Computed values

formula & space group & method & remark & formation energy per atom [eV atom⁻¹] & measured \\
\hline
Pb2SnI6 & R-3m & rVV10 & - & -1.0 & - \\
Ir-Rh-Al compound IrRh$_{4}$Al$_{5}$ & P4/m, #83 & mBEEF & doubtful: it includes the strain energy of another functional's geometry & -1.3 & - \\
Co$_{3}$Al$_{2}$Ge$_{2}$ (cobalt aluminum germanide) & Immm, #71 & DFT-LDA & doubtful: it includes the strain energy of another functional's geometry & -0.5 & - \\
Pb$_{7}$Se$_{6}$Te & R3m, #160 & HSE06 hybrid DFT & - & -0.4 & - \\
Mg3Zn3S4Te2 & P3m1 & DFT (PBEsol) & - & -0.8 & - \\
Ba$_{2}$N$_{2}$H & C2/c, #15 & r2SCAN meta-GGA & - & -0.7 & - \\
La$_{2}$InSi$_{2}$ (lanthanum indium silicide) & Immm, #71 & HSE06 hybrid DFT & doubtful: it includes the strain energy of another functional's geometry & -0.7 & - \\
aluminum orthophosphate & P2$_{1}$, #4 & HSE06 hybrid DFT & - & -2.8 & AlPO4 (P3221): formation enthalpy -1734 kJ/mol (298.15 K, HF solution calorimetry of Juza et al.) \\
NaCuSe (sodium copper selenide) & P$\bar{6}$m2, #187 & vdW-DF & - & -0.7 & - \\
Au$_{2}$SbTe & P$\bar{6}$m2, #187 & HSE06 hybrid DFT & - & 0.1 & - \\
MgHgS2 & Pmn21 & HSE06 hybrid DFT & - & -0.8 & - \\
AuCuHgGeS$_{4}$ & I$\bar{4}$, #82 & r2SCAN meta-GGA & - & -0.3 & - \\
SnHf$_{2}$S$_{2}$Se$_{4}$ & C2, #5 & optB86b-vdW & doubtful: it includes the strain energy of another functional's geometry & -1.1 & - \\
TaSnS3Te & P3m1 & DFT-LDA & - & -0.6 & - \\
CrTaAs2 & P-3m1 & SevenNet-0 (machine-learned potential) & doubtful: it relaxed to a cell whose proportions differ from the given one's by over 8% & -0.4 & - \\
ZrWGeS$_{6}$ & P3m1, #156 & DFT-LDA & - & -0.9 & - \\
Zr$_{4}$Ta$_{4}$SiGe$_{3}$ & Amm2, #38 & DFT (PBEsol) & doubtful: it relaxed to a cell whose proportions differ from the given one's by over 8% & -0.7 & - \\
Ru-Pt-Al compound RuPt$_{5}$Al$_{6}$ & C2/m, #12 & r2SCAN meta-GGA & - & -1.0 & - \\
MgSc$_{2}$HfN$_{4}$ (magnesium scandium hafnium nitride) & P2/m, #10 & SCAN & doubtful: it includes the strain energy of another functional's geometry & -2.0 & - \\
Hf-Au-Ag compound HfAu$_{4}$Ag & C2/m, #12 & AM05 & - & -0.3 & - \\
cubic germanium monotelluride & - & PET-MAD-S 1.6 (machine-learned potential) & doubtful: it includes the strain energy of another functional's geometry & 0.0 & GeTe (R3m): formation enthalpy -33.5 kJ/mol \\
Bi$_{2}$Sn$_{3}$As$_{6}$ (bismuth tin arsenide) & R3m, #160 & r2SCAN meta-GGA & - & 0.0 & - \\
Cd$_{2}$HgS$_{2}$Te & I$\bar{4}$m2, #119 & DFT (PBEsol) & - & -0.4 & - \\
NbRu5Si4 & P4/mmm & PET-MAD-S 1.6 (machine-learned potential) & - & -0.6 & - \\
IrMnTe4 & P2/m & N12 & doubtful: it includes the strain energy of another functional's geometry & -0.2 & - \\
Mg$_{4}$SnTe$_{5}$ (magnesium tin telluride) & Immm, #71 & HSE06 hybrid DFT & - & -0.8 & - \\
SrPtP (strontium platinum phosphide) & P$\bar{6}$m2, #187 & mBEEF & - & -1.2 & - \\
CdMg4S2Se3 & R3m & r2SCAN+rVV10 & - & -1.4 & - \\
Cs$_{2}$TiCl$_{4}$Br$_{2}$ & C2/m, #12 & r2SCAN meta-GGA & - & -2.0 & - \\
KNa$_{2}$P (potassium sodium phosphide) & Fm$\bar{3}$m, #225 & DFT (PBEsol) & - & -0.3 & - \\
MgNbI$_{4}$ (magnesium niobium iodide) & R$\bar{3}$m, #166 & rVV10 & - & -0.9 & - \\
Ga$_{4}$TeS$_{3}$H$_{4}$ & P1, #1 & rVV10 & - & -0.4 & - \\